{"formula": "Sc2NiSi", "sg": "P21/m", "xc": "r2SCAN, with independent particles", "optical constant k of the film at 248 nm": 1.95, "film RI at 248 nm": 2.00}
{"formula": "trigonal Bi2SbTe3", "sg": "P-3m1", "xc": "r2SCAN+rVV10", "remark": "without scattering by electrons; metallic, and in good metals electrons carry most of the heat; the lattice part leaves out scattering by electrons, so may be too high", "κ_ph,a (300 K, r2SCAN BTE) [W m-1 K-1]": 2.17, "BTE-calculated b-direction phonon thermal conductivity κ_ph at 300 K in r2SCAN [W m-1 K-1]": 2.17, "lattice thermal conductivity along [001] at 300 K obtained by solving the BTE with r2SCAN force constants [W m-1 K-1]": 0.46, "isotopically pure average lattice thermal conductivity at 300 K (r2SCAN, BTE) [W m-1 K-1]": 1.61, "r2SCAN Boltzmann-transport lattice thermal conductivity κ_l along the best-conducting direction at 300 K [W m-1 K-1]": 2.17}
{"formula": "monoclinic W3ZrCs2O12", "sg": "C2", "xc": "r2SCAN+rVV10", "density ρ [g/cm³]": 6.40, "formation energy with respect to competing phases [meV/atom]": -9, "atomisation energy per atom [eV per atom]": 6.39}
{"formula": "trigonal Ta4Ra5O15", "sg": "P-3m1", "xc": "r²SCAN", "density ρ [g/cm³]": 9.61, "formation energy with respect to competing phases [meV/atom]": -37, "atomisation energy per atom [eV per atom]": 6.63}
{"formula": "orthorhombic SnTi2CaO6", "sg": "Pmc21", "xc": "r²SCAN", "formation enthalpy [eV per atom]": -2.94}
{"formula": "CaRuO3", "sg": "Pnma", "xc": "r²SCAN", "transparency bandwidth above the lowest plasmon energy [eV]": 0.54, "spectral width of the hyperbolic region [eV]": 0.00, "C* (CIE L*C*h)": 11, "color coordinate L*": 55, "color coordinate a*": -4, "b*": -10}
{"formula": "CuGePS", "sg": "R3m", "case": "(01-12) surface", "xc": "r2SCAN+rVV10", "E_surf [J m-2]": 0.86}
{"formula": "orthorhombic CdBa", "sg": "Cmcm", "case": "start: r²SCAN", "xc": "G₀W₀@r2SCAN", "excited-electron lifetime at 2 eV from one-shot GW [fs]": 2.33, "G0W0 electron inelastic mean free path at 2 eV [nm]": 1.1, "τ_h at 2 eV (G₀W₀) [fs]": 1.8, "G0W0 hole inelastic mean free path at 2 eV [nm]": 0.8, "G0W0 electron inelastic mean free path at 5 eV [nm]": 0.5}
{"formula": "orthorhombic Co2Ge", "sg": "Pnma", "expt.": "Co2Ge (hexagonal, P63/mmc): density 8.91 g/cm³", "xc": "r²SCAN", "density ρ [g/cm³]": 9.30, "formation energy with respect to competing phases [meV/atom]": 86, "atomisation energy per atom [eV per atom]": 4.41, "DOS at the Fermi level [per eV per atom]": 0.58}
{"formula": "orthorhombic WZr3N6", "sg": "Iba2", "xc": "r2SCAN+rVV10", "mean refractive index change per unit pressure [10⁻³ per GPa]": 16.38, "maximum stress-optic constant C [per TPa]": 15, "max. AOFM for longitudinal acoustic waves [10⁻¹⁵ s³/kg]": 32.65, "largest Brillouin scattering figure of merit n⁷p²/ρv [10⁻⁹ m² s/kg]": 4050}
{"formula": "tetragonal CrSc2Ge2", "sg": "P4/mbm", "case": "spin polarization neglected", "xc": "r²SCAN", "V/N [Å³ per atom]": 17.2}
{"formula": "CaAl2Si6O16", "sg": "P1", "xc": "an optimally tuned hybrid (PBE-based)", "calculated direct–fundamental bandgap difference (optimally tuned hybrid functional) [eV]": 0.01, "optimally tuned short-range exact-exchange fraction [%]": 40.8, "spread Ω of the Wannier function used in the optimal tuning [Å²]": 0.82}
{"formula": "orthorhombic VMg5N5", "sg": "Pbcm", "xc": "r²SCAN", "magnetic moment per atom [μB per atom]": 0.00}
{"formula": "orthorhombic La4As3Se", "sg": "Cmmm", "case": "element: Se", "xc": "r2SCAN, harmonic", "r2SCAN wavenumber of the lowest Γ-point optical phonon (negative when imaginary) [cm⁻¹]": 80, "max. phonon frequency at q = 0 (r2SCAN, without NAC) [cm⁻¹]": 175, "lowest r2SCAN phonon frequency at zone-boundary points q = G/2 (negative if imaginary) [cm⁻¹]": 53, "max. imag. phonon freq. (r2SCAN, listed as negative, 0 if none) [cm⁻¹]": 0, "highest phonon frequency calculated with r2SCAN [cm⁻¹]": 175, "⟨ω_ph⟩ (r2SCAN) [cm⁻¹]": 123}
{"formula": "3R-TaS2", "sg": "R3m", "expt.": "TaS2 (Fmm2): volume 35.06 Å³/atom (diffraction)", "xc": "vdW-DF-cx", "V/N [Å³ per atom]": 19.0}
{"formula": "rhombohedral Mo6CsSe7", "sg": "R-3", "xc": "r²SCAN", "root-mean-square Fermi speed ⟨v_F²⟩^(1/2) [10⁵ m/s]": 1.28, "ω_p,a [eV]": 1.05, "plasma frequency ω_p along b [eV]": 1.05, "plasma energy along the c direction [eV]": 0.38}
{"formula": "orthorhombic BeSiAsP", "sg": "I212121", "case": "(1 2 1) facet", "xc": "r²SCAN", "E_surf [J m-2]": 1.14}
{"formula": "CuZn2AlSe4", "sg": "I-42m", "xc": "an optimally tuned hybrid with spin-orbit coupling", "calculated band gap E_g [eV]": 2.80}
{"formula": "orthorhombic Cd4OS3", "sg": "Pmn21", "xc": "r²SCAN", "κ_ph,a (300 K, r2SCAN BTE) [W m-1 K-1]": 5.25, "BTE-calculated b-direction phonon thermal conductivity κ_ph at 300 K in r2SCAN [W m-1 K-1]": 4.81, "lattice thermal conductivity along [001] at 300 K obtained by solving the BTE with r2SCAN force constants [W m-1 K-1]": 5.90, "mean free path above which phonons carry half of the heat at 300 K (Boltzmann transport, r²SCAN) [nm]": 75.1, "isotopically pure average lattice thermal conductivity at 300 K (r2SCAN, BTE) [W m-1 K-1]": 5.45, "proportion of heat-carrying phonon scattering due to four-phonon interactions in an r2SCAN BTE calculation at 300 K [%]": 20.6}
{"formula": "monoclinic Ag2RuSc8", "sg": "C2/m", "case": "(0 0 1) facet", "xc": "r²SCAN", "E_surf [J m-2]": 1.36}
{"formula": "Li2MnSiS4", "sg": "I-4", "xc": "r2SCAN, with HSE06's ε∞", "maximum thickness-extensional electromechanical coupling k_t² [%]": 0.9, "g_33,max [mV m/N]": 69.8, "maximum piezoelectric energy-harvesting FOM (e31,f)²/(ε_0ε_r) [GPa]": 0.9, "largest squared coupling factor of the thickness-shear mode [%]": 2.5}
{"formula": "Li5PSe4Cl2", "sg": "Cm", "xc": "rev-vdW-DF2", "density ρ [g/cm³]": 2.83, "formation energy with respect to competing phases [meV/atom]": 19}
{"formula": "tetragonal Cu4YSi3", "sg": "P4/mmm", "case": "(1 1 2) facet", "xc": "r²SCAN", "WF [eV]": 4.45}
{"formula": "orthorhombic Sn2BiYO7", "sg": "Imma", "xc": "r2SCAN+rVV10", "V/N [Å³ per atom]": 13.1}
{"formula": "monoclinic Nb4ScC4", "sg": "C2/m", "case": "(3 1 -2) facet", "xc": "r²SCAN", "WF [eV]": 3.82}
{"formula": "monoclinic In2AgAsS2", "sg": "Cm", "xc": "an optimally tuned hybrid (PBE-based)", "optimally tuned short-range exact-exchange fraction [%]": 26.9, "spread Ω of the Wannier function used in the optimal tuning [Å²]": 3.50}
{"formula": "trigonal HgCs6O2", "sg": "P-31m", "case": "(0001) facet", "xc": "r2SCAN+rVV10", "WF [eV]": 2.16}
{"formula": "BaGa2GeS6", "sg": "P1", "expt.": "BaGa2GeS6 (trigonal, R3): density 3.89 g/cm³ (X-ray density)", "xc": "r²SCAN", "density ρ [g/cm³]": 3.80, "formation energy with respect to competing phases [meV/atom]": -9, "atomisation energy per atom [eV per atom]": 4.04}
{"formula": "rhombohedral Th2CN", "sg": "R-3m", "xc": "r²SCAN", "density ρ [g/cm³]": 11.05, "formation energy with respect to competing phases [meV/atom]": -3, "atomisation energy per atom [eV per atom]": 7.16, "DOS at the Fermi level [per eV per atom]": 0.31}
{"formula": "triclinic AlRbSi3O8", "sg": "P-1", "xc": "r²SCAN", "electron effective mass for density of states calculations [mₑ]": 0.49, "hole density-of-states effective mass [mₑ]": 9.50, "minimum energy separation to the next conduction band for states near the CBM [eV]": 2.40, "minimum directional electron effective mass [mₑ]": 0.49, "heaviest principal electron mass [mₑ]": 0.50, "absolute CBM offset between spin channels [eV]": 0.00}
{"formula": "rhombohedral Pb3Te4", "sg": "R-3m", "xc": "r2SCAN+rVV10", "V/N [Å³ per atom]": 33.9}
{"formula": "triclinic BiCoO5As", "sg": "P-1", "xc": "r2SCAN+U", "magnetic moment per atom [μB per atom]": 0.00}